Within HSE06, substitutional Sn on the P site in IrPTe (Pbca, No. 61) (substitution level 1/8) is found to have a calculated widest gap near the Fermi level of 1.109 eV and a calculated gap between filled and empty levels of 0.000 eV. Substitutional Ru on the Si site in thortveitite (Sc$_2$Si$_2$O$_7$) (C2/m, No. 12) (substitution level 1/8) was studied in HSE06, where its calculated widest gap near the Fermi level equals 2.947 eV and its calculated gap between filled and empty levels equals 2.947 eV. Within HSE06, V substituting for Cr in CrPO5 (Cc) (1 in 4) is found to have a calculated widest gap near the Fermi level of 3.386 eV, a calculated gap between filled and empty levels of 3.386 eV, a net spin moment of the cell of 3 μB and a largest spin moment on one atom of 0.907 μB. Within DD-r²SCANH, a neutral Ta self-interstitial in TaRbP$_2$O$_8$ (C2/m, No. 12) (36 atoms/cell) (remark: doubtful) is found to have a calculated widest gap near the Fermi level of 3.131 eV. Within DD-r²SCANH, a neutral S-on-In antisite defect (site 8 of 8) in In$_8$Te$_3$Se$_3$S$_2$ (Pm, No. 6) (32 atoms/cell) (remark: doubtful) is found to have a calculated widest gap near the Fermi level of 0.773 eV. Within HSE06, substitutional Au on the Al site in monoclinic NbAlO$_4$ (C2/m, No. 12) (substitution level 1/6) is found to have a calculated widest gap near the Fermi level of 3.363 eV and a calculated gap between filled and empty levels of 3.363 eV. Within PBEsol, B substituting for C in Y2CN2O2 (P63/mmc) (1 in 6) is found to have a calculated widest gap near the Fermi level of 3.661 eV and a calculated gap between filled and empty levels of 0.000 eV. Experiment gives undoped GeTe (R3m) an optical gap of 0.5 eV. Within PBEsol, substitutional Pb on the Ge site in rhombohedral GeTe (substitution level 1/27) is found to have a calculated widest gap near the Fermi level of 0.461 eV and a calculated gap between filled and empty levels of 0.461 eV. Experimentally, FeAsO4 (P21/c) has an ordered moment of 4.01 μB (for Fe, 4.2 K, time-of-flight neutron powder diffraction). FeAsO$_4$ (P$\bar{1}$, No. 2) was studied in HSE06, where its calculated widest gap near the Fermi level equals 4.143 eV, its calculated gap between filled and empty levels equals 4.143 eV and its largest spin moment on one atom equals 4.076 μB. Substitutional vanadium on the Hf site in HfCl$_2$Br$_2$ (P2/c, No. 13) (substitution level 1/6) was studied in DSH (remark: doubtful), where its calculated widest gap near the Fermi level equals 3.602 eV. Cd$_2$RuC$_6$N$_6$ (P$\bar{3}$1m, No. 162) was studied in GW (G0W0 from HSE06), where its calculated widest gap near the Fermi level equals 4.731 eV and its calculated gap between filled and empty levels equals 4.731 eV. BaNa$_2$SiSe$_4$ (I$\bar{4}$2m, No. 121) was studied in evGW@r²SCAN, where its calculated widest gap near the Fermi level equals 3.969 eV and its calculated gap between filled and empty levels equals 3.969 eV. Within SCAN, a neutral Hf-site vacancy in HfGeO$_4$ (P2$_1$2$_1$2, No. 18) (24 atoms/cell) (remark: doubtful: a missing or small moment may come from starting with too little spin, or none) is found to have a calculated widest gap near the Fermi level of 4.112 eV and a calculated gap between filled and empty levels of 0.000 eV. Fr5RbH2Cl4 (P3m1) (far pair) was studied in HSE06, where its calculated widest gap near the Fermi level equals 3.602 eV, its calculated gap between filled and empty levels equals 3.602 eV and its interaction energy of the pair (negative for attraction) equals 0.017 eV. A neutral O-site vacancy in CoCNO$_2$H$_5$Cl$_2$ (C2/c, No. 15) (48 atoms/cell) was studied in r²SCAN+rVV10 (remark: doubtful), where its calculated widest gap near the Fermi level equals 1.055 eV and its calculated gap between filled and empty levels equals 1.055 eV. Within LDA, a neutral Ti interstitial in CuTi2O5 (C2/c) (32-atom cell) is found to have a calculated widest gap near the Fermi level of 0.278 eV and a calculated gap between filled and empty levels of 0.278 eV. A neutral Te-site vacancy (site 1 of 4) in ZnCd$_4$SeTe$_4$ (Cm, No. 8) (30 atoms/cell) was studied in M06-2X, where its calculated widest gap near the Fermi level equals 3.686 eV and its calculated gap between filled and empty levels equals 3.686 eV. As measured, undoped Sr2Sb2O2S3 (P21/c) has a band gap of 2.44 eV (powder, diffuse reflectance). Within DSH, a neutral O vacancy in Sr2Sb2O2S3 (C2/m) (27-atom cell) is found to have a calculated widest gap near the Fermi level of 1.632 eV and a calculated gap between filled and empty levels of 1.632 eV. Within HSE06, substitutional Al on the Cd site (site 1 of 5) in ZnCd$_5$S$_6$ (Pm, No. 6) (substitution level 1/20) is found to have a calculated widest gap near the Fermi level of 2.103 eV and a calculated gap between filled and empty levels of 0.000 eV. Within HSE06, substitutional Au on the Pt site in NiPtHf$_2$Si$_2$ (R3m, No. 160) (substitution level 1/4) is found to have a calculated widest gap near the Fermi level of 0.980 eV and a calculated gap between filled and empty levels of 0.000 eV. Within HSE06, substitutional Cl on the Br site (5-fold site) in FeNa$_2$Br$_4$ (Cmmm, No. 65) (dopant: Cl, 6.25%) is found to have a calculated widest gap near the Fermi level of 3.903 eV, a calculated gap between filled and empty levels of 3.903 eV, a net spin moment of the cell of 16 μB and a largest spin moment on one atom of 3.710 μB. Within PBE0, Cd$_2$Pb$_2$S$_3$Se (R$\bar{3}$m, No. 166) is found to have a calculated widest gap near the Fermi level of 1.776 eV and a calculated gap between filled and empty levels of 1.776 eV. Within PBEsol, Al$_2$Ga$_3$P$_2$As$_3$ (Cm, No. 8) is found to have a calculated widest gap near the Fermi level of 1.333 eV and a calculated gap between filled and empty levels of 1.333 eV. In experiments on undoped InSe (P-6m2), the band gap is 1.31 eV (4 K, near-band-edge photoluminescence peak). Substitutional Cd on the Se site (site 1 of 2) in ε-InSe (P$\bar{6}$m2, No. 187) (substitution level 1/16) was studied in DD-RSH-CAM, where its calculated widest gap near the Fermi level equals 0.582 eV.